C2Mn5 (C2/c, #15), -1.5% biaxial strain in the (001) plane | DFT-PBEsol | a-axis length: 11.27 Å | cell parameter along the b axis: 4.370 Å | c lattice constant: 4.946 Å | theoretical density: 8.211 g/cm³ | mean nearest-neighbor separation: 1.948 Å | min. C–1NN distance: 1.939 Å [measured: C2Mn5 (C2/c): a = 11.672, b = 4.586, c = 5.097 Å (298 K, neutron powder diffraction, on the paper's own axes); unstrained C2Mn5 (C2/c): density = 7.36 g/cm³ (X-ray)]
ordered InP0.6Sb0.4 (Cm, #8), +1.2% biaxial strain in the (001) plane | DFT-PBEsol | a-axis length: 14.51 Å | cell parameter along the b axis: 4.390 Å | c lattice constant: 10.62 Å | theoretical density: 5.189 g/cm³ | mean nearest-neighbor separation: 2.611 Å | min. P–1NN distance: 2.545 Å
2H-CuInO2 (P63/mmc), +0.8% biaxial strain in the (11-20) plane | DFT-PBE | a-axis length: 3.374 Å | c lattice constant: 11.77 Å | theoretical density: 6.067 g/cm³ | mean nearest-neighbor separation: 1.951 Å | min. O–1NN distance: 1.862 Å | longest O–neighbour distance in the first coordination sphere: 1.862 Å
CdO6Si2Zn (R3, #146), +1% uniaxial strain along [1-100] | DFT-PBEsol | a-axis length: 4.867 Å | c lattice constant: 14.48 Å | theoretical density: 5.573 g/cm³ | mean nearest-neighbor separation: 1.841 Å | min. Cd–1NN distance: 2.154 Å | longest Cd–neighbour distance in the first coordination sphere: 2.445 Å
O14Pb3Sb2WZn3 (P321, #150) | DFT-PBE | a-axis length: 8.937 Å | c lattice constant: 5.313 Å | theoretical density: 6.638 g/cm³ | mean nearest-neighbor separation: 1.976 Å
La2LuO6Y (P3m1, #156), P3m1 order with 40% unlike pairs | DFT-PBE | a-axis length: 3.789 Å | c lattice constant: 12.04 Å | theoretical density: 7.076 g/cm³ | mean nearest-neighbor separation: 2.306 Å
ordered Sc0.5Al0.5N (P4/mmm, #123), +1% biaxial strain in the (110) plane | DFT-PBE | a-axis length: 3.068 Å | c lattice constant: 4.395 Å | theoretical density: 4.012 g/cm³ | mean nearest-neighbor separation: 2.152 Å | min. N–1NN distance: 2.152 Å | longest N–neighbour distance in the first coordination sphere: 2.198 Å
Ir2PtNiSi4 (Amm2) | DFT-PBEsol | a-axis length: 3.567 Å | cell parameter along the b axis: 5.892 Å | c lattice constant: 10.00 Å | theoretical density: 11.86 g/cm³ | mean nearest-neighbor separation: 2.392 Å | min. Ir–1NN distance: 2.439 Å
Li2NbO6Ta (R3, #146), +4.5% biaxial strain in the (0001) plane | DFT-PBE | a-axis length: 5.486 Å | c lattice constant: 14.38 Å | theoretical density: 5.100 g/cm³ | mean nearest-neighbor separation: 1.997 Å | min. Ta–1NN distance: 1.931 Å | longest Ta–neighbour distance in the first coordination sphere: 2.153 Å
Al9Ru2 (P21/c, #14), at 3 GPa | DFT-PBE | a-axis length: 6.274 Å | cell parameter along the b axis: 6.479 Å | c lattice constant: 8.726 Å | theoretical density: 4.191 g/cm³ | mean nearest-neighbor separation: 2.506 Å | min. Ru–1NN distance: 2.458 Å
HSi (P-3m1, #164), -1% biaxial strain in the (0001) plane | r²SCAN+D3(BJ) | a-axis length: 3.822 Å | theoretical density: 1.531 g/cm³ | mean nearest-neighbor separation: 1.487 Å | min. H–1NN distance: 1.487 Å | longest H–neighbour distance in the first coordination sphere: 1.487 Å | ε⊥ (normal to the (0001) plane): 0.929 % [measured: unstrained HSi (P-3m1): a = 3.83, c = 5.4 Å (diffraction)]
Cs3F7Mn2 (I4/mmm, #139) | PBE+U | a-axis length: 4.403 Å | c lattice constant: 23.71 Å
ordered InSe0.5S0.5 (P-3m1, #164) | PBE+D3(BJ) | a-axis length: 3.956 Å | c lattice constant: 16.46 Å | theoretical density: 5.072 g/cm³ | mean nearest-neighbor separation: 2.598 Å
B2 CoFe (Pm-3m, #221), at 3 GPa | DFT-PBEsol | a-axis length: 2.799 Å | theoretical density: 8.695 g/cm³ | mean nearest-neighbor separation: 2.424 Å | min. Co–1NN distance: 2.424 Å | longest Co–neighbour distance in the first coordination sphere: 2.424 Å | relative volume variation: -1.315 % [measured: CoFe (wairauite, Pm-3m) at ambient pressure: density = 8.2 g/cm³; CoFe (Pm-3m) at ambient pressure: a = 2.856 Å]
VHfZrNbO8 (I-4), at 4.5 GPa | DFT-r2SCAN | a-axis length: 4.967 Å | c lattice constant: 10.27 Å | theoretical density: 7.101 g/cm³ | mean nearest-neighbor separation: 1.949 Å | min. O–1NN distance: 1.888 Å | longest O–neighbour distance in the first coordination sphere: 2.253 Å
C5Ge3Pb4Sn4 (P3m1, #156) | rev-vdW-DF2 | a-axis length: 3.596 Å | c lattice constant: 31.20 Å | theoretical density: 7.517 g/cm³ | mean nearest-neighbor separation: 2.436 Å